Simulation summary

With DFT-r2SCAN, we obtain for MnFe3Al4 intermetallic (P4/mmm) a dω/dP of the highest-frequency phonon of 4.6 cm-1/GPa, a mode Grüneisen parameter of the highest-frequency phonon of 1.70, a lowest Grüneisen parameter among modes from 50 cm-1 upward of 1.3 and a bulk modulus of 129 GPa.
With r²SCAN+rVV10, we obtain for bismuth telluride (Bi2Te3) (P-3m1) a dω/dP of the highest-frequency phonon of 2.9 cm-1/GPa, a mode Grüneisen parameter of the highest-frequency phonon of 0.60, a lowest Grüneisen parameter among modes from 50 cm-1 upward of 0.5 and a bulk modulus of 28 GPa. Measurements on Bi2Te3 (alpha, rhombohedral tetradymite, R-3m) find a bulk modulus of 32.5 GPa.
With r²SCAN+U, we obtain for the cobalt rhodium fluoride CoRhF6 (P-1) a dω/dP of the highest-frequency phonon of 4.5 cm-1/GPa, a mode Grüneisen parameter of the highest-frequency phonon of 0.28, a lowest Grüneisen parameter among modes from 50 cm-1 upward of -0.15 and a bulk modulus of 36 GPa.
Calculations on the strontium chromium phosphide SrCr2P2 (I4/mmm) with DFT-r2SCAN yield a dω/dP of the highest-frequency phonon of 5.3 cm-1/GPa, a mode Grüneisen parameter of the highest-frequency phonon of 0.98, a lowest Grüneisen parameter among modes from 50 cm-1 upward of 0.83 and a bulk modulus of 64 GPa.
Calculations on Mg3ZnO4 (Pm-3m) with DFT-r2SCAN yield a dω/dP of the highest-frequency phonon of 3.8 cm-1/GPa, a mode Grüneisen parameter of the highest-frequency phonon of 1.23, a lowest Grüneisen parameter among modes from 50 cm-1 upward of 0.63 and a bulk modulus of 173 GPa.
Calculations on cubic tricobalt tetraselenide with DFT-r2SCAN yield a dω/dP of the highest-frequency phonon of 3.6 cm-1/GPa, a mode Grüneisen parameter of the highest-frequency phonon of 1.11, a lowest Grüneisen parameter among modes from 50 cm-1 upward of -0.6 and a bulk modulus of 90 GPa.
Calculations on the yttrium manganese sulfide Y4MnS7 (Cm) with DFT-r2SCAN yield a dω/dP of the highest-frequency phonon of 5.3 cm-1/GPa, a mode Grüneisen parameter of the highest-frequency phonon of 1.24, a lowest Grüneisen parameter among modes from 50 cm-1 upward of 1.07 and a bulk modulus of 77 GPa.
Calculations on DyZn2 intermetallic (Imma) with DFT-r2SCAN yield a dω/dP of the highest-frequency phonon of 4.2 cm-1/GPa, a mode Grüneisen parameter of the highest-frequency phonon of 1.53, a lowest Grüneisen parameter among modes from 50 cm-1 upward of 0.5 and a bulk modulus of 74 GPa.
Calculations on Co2FeAl intermetallic (P4/mmm) with DFT-r2SCAN yield a dω/dP of the highest-frequency phonon of 3.3 cm-1/GPa, a mode Grüneisen parameter of the highest-frequency phonon of 1.78, a lowest Grüneisen parameter among modes from 50 cm-1 upward of 1.44 and a bulk modulus of 198 GPa.
Calculations on the strontium phosphide SrP3 (C2/m) with DFT-r2SCAN yield a dω/dP of the highest-frequency phonon of 4.2 cm-1/GPa, a mode Grüneisen parameter of the highest-frequency phonon of 0.47, a lowest Grüneisen parameter among modes from 50 cm-1 upward of 0.37 and a bulk modulus of 50 GPa.
Calculations on ScGe3 (Cmcm) with DFT-r2SCAN yield a dω/dP of the highest-frequency phonon of 4.6 cm-1/GPa, a mode Grüneisen parameter of the highest-frequency phonon of 1.50, a lowest Grüneisen parameter among modes from 50 cm-1 upward of 0.8 and a bulk modulus of 86 GPa.
With DFT-r2SCAN, we obtain for the silver zinc gallium selenide AgZn2GaSe4 (I-42m) a dω/dP of the highest-frequency phonon of 6.1 cm-1/GPa, a mode Grüneisen parameter of the highest-frequency phonon of 1.51, a lowest Grüneisen parameter among modes from 50 cm-1 upward of -0.2 and a bulk modulus of 62 GPa.
With DFT-r2SCAN, we obtain for MgZrN2 (R-3m) a dω/dP of the highest-frequency phonon of 3.4 cm-1/GPa, a mode Grüneisen parameter of the highest-frequency phonon of 1.00, a lowest Grüneisen parameter among modes from 50 cm-1 upward of 0.77 and a bulk modulus of 188 GPa.
Calculations on the barium zinc oxide Ba2ZnO3 (C2/c) with DFT-r2SCAN yield a dω/dP of the highest-frequency phonon of 9.3 cm-1/GPa, a mode Grüneisen parameter of the highest-frequency phonon of 1.25, a lowest Grüneisen parameter among modes from 50 cm-1 upward of 0.72 and a bulk modulus of 81 GPa.
Calculations on strontium triarsenide (SrAs3) (C2/m) with r²SCAN+rVV10 yield a dω/dP of the highest-frequency phonon of 3.1 cm-1/GPa, a mode Grüneisen parameter of the highest-frequency phonon of 0.56, a lowest Grüneisen parameter among modes from 50 cm-1 upward of -0.3 and a bulk modulus of 45 GPa.
With r²SCAN+U, we obtain for BaCo(SO4)2 (P-1) a dω/dP of the highest-frequency phonon of 2.9 cm-1/GPa, a mode Grüneisen parameter of the highest-frequency phonon of 0.11, a lowest Grüneisen parameter among modes from 50 cm-1 upward of 0.07 and a bulk modulus of 45 GPa.
With r²SCAN+U, we obtain for the magnesium nickel oxide Mg2NiO4 (Imma) a dω/dP of the highest-frequency phonon of 5.5 cm-1/GPa, a mode Grüneisen parameter of the highest-frequency phonon of 1.25, a lowest Grüneisen parameter among modes from 50 cm-1 upward of -0.32 and a bulk modulus of 160 GPa.
Calculations on the scandium ruthenium germanide Sc4Ru7Ge6 (Im-3m) with DFT-r2SCAN yield a dω/dP of the highest-frequency phonon of 3.0 cm-1/GPa, a mode Grüneisen parameter of the highest-frequency phonon of 1.90, a lowest Grüneisen parameter among modes from 50 cm-1 upward of 1.1 and a bulk modulus of 174 GPa.
With r²SCAN+rVV10, we obtain for Ba4In2Te2S5 (P4/mbm) a dω/dP of the highest-frequency phonon of 6.6 cm-1/GPa, a mode Grüneisen parameter of the highest-frequency phonon of 0.72, a lowest Grüneisen parameter among modes from 50 cm-1 upward of 0.2 and a bulk modulus of 38 GPa.
Calculations on aluminum diboride (AlB2) (P6/mmm) with DFT-r2SCAN yield a dω/dP of the highest-frequency phonon of 5.5 cm-1/GPa, a mode Grüneisen parameter of the highest-frequency phonon of 1.05, a lowest Grüneisen parameter among modes from 50 cm-1 upward of 1.05 and a bulk modulus of 188 GPa. Experiment gives AlB2 (P6/mmm) a bulk modulus of 170 GPa.
Calculations on matlockite (lead chlorofluoride) (P4/nmm) with DFT-r2SCAN yield a dω/dP of the highest-frequency phonon of 4.6 cm-1/GPa, a mode Grüneisen parameter of the highest-frequency phonon of 0.85, a lowest Grüneisen parameter among modes from 50 cm-1 upward of 0.85 and a bulk modulus of 54 GPa.
Calculations on Bi(HSeO3)(SeO3) (Cc) with r²SCAN+rVV10 yield a dω/dP of the highest-frequency phonon of -22.6 cm-1/GPa, a mode Grüneisen parameter of the highest-frequency phonon of -0.17, a lowest Grüneisen parameter among modes from 50 cm-1 upward of -0.17 and a bulk modulus of 24 GPa.
With DFT-r2SCAN, we obtain for BeSeO3·H2O (P212121) a dω/dP of the highest-frequency phonon of -34.5 cm-1/GPa, a mode Grüneisen parameter of the highest-frequency phonon of -0.26, a lowest Grüneisen parameter among modes from 50 cm-1 upward of -0.54 and a bulk modulus of 25 GPa.
Calculations on defect chalcopyrite CdAl2Te4 with r²SCAN+rVV10 yield a dω/dP of the highest-frequency phonon of 9.6 cm-1/GPa, a mode Grüneisen parameter of the highest-frequency phonon of 0.95, a lowest Grüneisen parameter among modes from 50 cm-1 upward of 0.0 and a bulk modulus of 33 GPa.
With r²SCAN+rVV10, we obtain for silver(II) hexafluoroantimonate (AgSb2F12) (P-1) a dω/dP of the highest-frequency phonon of 3.5 cm-1/GPa, a mode Grüneisen parameter of the highest-frequency phonon of 0.12, a lowest Grüneisen parameter among modes from 50 cm-1 upward of 0.04 and a bulk modulus of 23 GPa.
Calculations on CaCuO2 (Cmmm) with DFT-r2SCAN yield a dω/dP of the highest-frequency phonon of 5.7 cm-1/GPa, a mode Grüneisen parameter of the highest-frequency phonon of 1.17, a lowest Grüneisen parameter among modes from 50 cm-1 upward of -0.2 and a bulk modulus of 120 GPa. Experimentally, CaCuO2 (P4/mmm) has a bulk modulus of 96 GPa.
With DFT-r2SCAN, we obtain for Hf2Al (I4/mcm) a dω/dP of the highest-frequency phonon of 4.4 cm-1/GPa, a mode Grüneisen parameter of the highest-frequency phonon of 1.21, a lowest Grüneisen parameter among modes from 50 cm-1 upward of 0.8 and a bulk modulus of 116 GPa.
With DFT-r2SCAN, we obtain for B2 RuGa a dω/dP of the highest-frequency phonon of 2.4 cm-1/GPa, a mode Grüneisen parameter of the highest-frequency phonon of 2.46, a lowest Grüneisen parameter among modes from 50 cm-1 upward of 2.46 and a bulk modulus of 226 GPa.
With DFT-r2SCAN, we obtain for monticellite (CaMgSiO4) (Pnma) a dω/dP of the highest-frequency phonon of 5.2 cm-1/GPa, a mode Grüneisen parameter of the highest-frequency phonon of 0.59, a lowest Grüneisen parameter among modes from 50 cm-1 upward of 0.0 and a bulk modulus of 110 GPa. Experimentally, it has a bulk modulus of 113 GPa (olivine, single crystal, 300 K, isothermal, K' fixed at 4, natural sample with minor Fe, high-pressure X-ray diffraction).
With DFT-r2SCAN, we obtain for NbSiO4 (I41/amd) a dω/dP of the highest-frequency phonon of 5.5 cm-1/GPa, a mode Grüneisen parameter of the highest-frequency phonon of 1.09, a lowest Grüneisen parameter among modes from 50 cm-1 upward of -5.2 and a bulk modulus of 211 GPa.
With DFT-r2SCAN, we obtain for YbAuSb (P63mc) a dω/dP of the highest-frequency phonon of 4.0 cm-1/GPa, a mode Grüneisen parameter of the highest-frequency phonon of 1.80, a lowest Grüneisen parameter among modes from 50 cm-1 upward of 1.7 and a bulk modulus of 63 GPa.
Calculations on beta-TeO2 (Pbca) with r²SCAN+rVV10 yield a dω/dP of the highest-frequency phonon of 0.7 cm-1/GPa, a mode Grüneisen parameter of the highest-frequency phonon of 0.03, a lowest Grüneisen parameter among modes from 50 cm-1 upward of -0.34 and a bulk modulus of 36 GPa. Experiment gives it a bulk modulus of 51.3 GPa (orthorhombic).